crystal, symmetry, case, functional, remark, result, lab value
Heusler Co2MnGa, Fm-3m, -, PBE, "metallic, and in good metals electrons carry most of the heat", Debye velocity v_D 3.43 km/s; maximum sound velocity over all directions 6.70 km/s; speed of the slowest acoustic mode in its slowest direction 2.13 km/s; polycrystalline acoustic impedance 51.6 MRayl; Cahill minimum thermal conductivity κ_min at 300 K 1.13 W/(m·K), -
TlCuHgTe2, "Pnma, no. 62", -, HSE06, -, calculated VBM–CBM gap 0.62 eV, -
Zr2TiO3, P-62m, -, r2SCAN+U, -, ρ 6.32 g/cm³; formation energy ΔE_cp relative to the most competing phases 100 meV atom⁻¹; D(E_F) 0.04 per eV per atom, -
valentinite (Sb2O3), -, -, r2SCAN+rVV10, -, calculated VBM–CBM gap 2.30 eV, "optical gap 3.32 eV (taking the transition as direct, at an unstated temperature, by diffuse reflectance, on a powder)"
PmLuO3, "Cm, no. 8", -, HSE06, 4f levels left out, calculated minimum direct energy gap 5.35 eV, -
CaCu2O3, "Cmmm, no. 65", "double counting: following, kelvin: 600", "PBEsol+DMFT at 600 K, paramagnetic", -, maximum persistent local magnetic moment along one axis in the paramagnetic state (DMFT) 0.8 μ_B; largest equal-time local moment ⟨m_z²⟩^(1/2) from dynamical mean-field theory (DMFT) 0.92 μ_B, -
NaCu3CrS4, "P-43m, no. 215", -, r2SCAN, -, magnetic moment 0.00 μ_B/atom, -
Pd2AgSi, "P4/mmm, no. 123", -, r2SCAN, -, calculated VBM–CBM gap 0.00 eV, -